Simulation summary

We ran PET-OMAD-S (machine-learned potential) on In$_2$GaN$_3$ (P$\bar{3}$m1) (on the lattice of AlIn2N3) and found that its bulk modulus B$_0$ is 211 GPa.

When Sn$_2$CaPbO$_6$ (P4/mmm) (at 8 GPa) is calculated with GGA-PBE, the unit cell dimension a is 4.029 Å, the c-axis length is 8.062 Å, the density is 7.367 g/cm^3, the mean NN distance is 2.173 Å, the shortest Sn–neighbor distance in the first coordination shell is 1.996 Å and the distance from Sn to its farthest first-shell neighbor is 2.035 Å.

We ran GGA-PBEsol on AlNiNa$_2$F$_7$ weberite (+2.4% shear strain between [100] and [001]) and found that its calculated band gap is 1.4 eV.

We ran GGA-PBE on rock-salt ZnO and found that its static relative permittivity is 30. Experimentally, ZnO (wurtzite, P63mc) has a static permittivity of 8.5 (averaged).

We ran HSE06@PBE on TaYN$_2$F$_2$ (P$\bar{4}$m2) and found that its calculated band gap is 3.3 eV.

We ran GLLB-SC on Ag5PS4Cl2 (Amm2) (-1.6% biaxial strain in the (010) plane) and found that its calculated E$_g$ (direct) is 2.899 eV.

We ran HSE06@PBE on GaIn$_3$Te$_2$Se$_2$ (P3m1) (-1% biaxial strain in the (0001) plane) and found that its calculated band gap is 1.0 eV.

When zinc-blende AgCl is calculated with GGA-PBE (remark: without LO-TO splitting), the highest Γ-point phonon frequency is 121 cm-1. Experiment gives AgCl (Fm-3m) a highest zone-centre phonon of 105 cm⁻¹ (290 K, far-infrared reflection).

We ran r²SCAN on In$_2$CdGeO$_6$ (P$\bar{6}$m2) and found that its density is 6.456 g/cm^3, its mean NN distance is 1.991 Å, its unit cell dimension a is 3.495 Å, its c-axis length is 12.41 Å and its avg. NN distance at the Cd site (5 neighbors) is 2.205 Å.

When SnPbLa$_6$ (P4/mmm) is calculated with GGA-PBE, the E$_f$ is -0.4 eV per atom.

When W$_3$Nb$_2$TaC$_5$ (Cm) is calculated with r²SCAN, the mean atomic volume is 12 Å³ per atom.

We ran GGA-PBEsol on PbLi6Sc (R-3m) (on the lattice of NaLi6Sc) and found that its density of states within about 0.2 eV of the Fermi energy is 0.876 states/eV per atom.